Formula	Space group	System	Method	Remark	Result	measured
barium bismuth oxide Ba4BiO6	R-3c	-	HSE	-	volume 19.0 Å³/atom	-
FeTeCl7	P1	-	r2SCAN+D3(BJ)	-	volume 28.1 Å³/atom	volume = 29.35 Å³/atom (diffraction)
magnesium tin oxide MgSn5O6	P4mm	-	r2SCAN+D3(BJ)	-	mean electron effective mass 0.37 m_e	-
vanadium indium aluminum oxide VIn2AlO6	R3	-	CHGNet 0.3.0 (machine-learned potential)	without LO-TO splitting	highest zone-center phonon frequency 635 cm-1	-
francium yttrium lutetium sulfide Fr3YLu2S6	C2/m	-	r²SCAN	-	volume 29.1 Å³/atom	-
scandium iridium cobalt germanide ScIrCoGe	F-43m	-	r²SCAN	-	volume 14.4 Å³/atom	-
Ag12In3Sn	Im-3m	-	PET-OMAD-S (machine-learned potential)	-	volume 17.9 Å³/atom	-
hafnium zirconium molybdenum oxide HfZrMo4O16	C2/m	ε_[100] = +2%, uniaxial	GGA-PBEsol	doubtful	mean electron effective mass 0.90 m_e	-
Ti2Cu2GeSiSb2	P-4m2	cell parameters taken from Zr2Cu2GeSiSb2	r²SCAN	-	density of states within about 0.2 eV of the Fermi level 0.310 states/eV per atom; shear modulus (Hill average) 37.02 GPa; Young's modulus (Hill average) 94.02 GPa; elastic constant C11 128.0 GPa; elastic constant C12 43.39 GPa; elastic constant C13 47.62 GPa	-
intermetallic PtCuAl6	P4/mmm	under 6 GPa	r²SCAN	-	lattice constant a 3.892 Å; lattice constant c 7.523 Å; density 6.127 g/cm³; mean distance to the nearest neighbour 2.642 Å; shortest distance from Al to its first shell of neighbours 2.605 Å; longest distance from Al to its first shell of neighbours 2.812 Å	-
C32H22CuN8O4S4	P1	under 4 GPa	AK13	-	net magnetic moment 0.01 μB/atom	-
K2TeCl4Br2	I4/mmm	-	r²SCAN	-	hole mass (harmonic mean over directions) 1.324 m_e	-
MgGa2SSe3	P1	-1% uniaxial strain along [001]	PET-OMAD-S (machine-learned potential)	-	energy relative to the unstrained cell 0.387 meV/atom; uniaxial stress, positive in tension -0.511 GPa	-
CrPS4	-	sheet	r²SCAN	-	ionization energy 6.08 eV	-
Xe	P63/mmc	-	HSE06+D3	-	calculated smallest direct gap 7.382 eV; hole mass (harmonic mean over directions) 2.174 m_e	Xe (Fm-3m): band gap = 9.28 eV (experimental value quoted from Haensel et al.)
potassium sodium niobium oxide KNaNb2O6	Amm2	-	MS0	-	calculated band gap 2.67 eV	-